First-principles data

- alpha-Zr$_{2}$N$_{2}$S: PBE formation energy -1.7 eV/atom
- half-Heusler ScAuSn (F-43m): PET-MAD-S 1.6 (machine-learned potential) formation energy -0.8 eV/atom
- PtCu$_{3}$ (No. 187): r2SCAN formation energy -0.1 eV/atom [measured: PtCu3 (Pm-3m): formation enthalpy = -43.19 kJ/mol (powder, direct synthesis calorimetry)]
- L12 NbIr$_{3}$: PET-MAD-S 1.6 (machine-learned potential) formation energy -0.7 eV/atom
- CdHgTe$_{2}$ (No. 156): PBE formation energy -0.3 eV/atom
- Y$_{4}$Bi$_{3}$As (No. 221): LAK (remark: doubtful: it includes the strain energy of another functional's geometry) formation energy -1.0 eV/atom
- wurtzite beryllium oxide (No. 186): r2SCAN+D3(BJ) (remark: doubtful: it includes the strain energy of another functional's geometry) formation energy -2.9 eV/atom [measured: formation enthalpy = -599 kJ/mol (298 K)]
- InAuAgSn (No. 156): PBEsol formation energy -0.1 eV/atom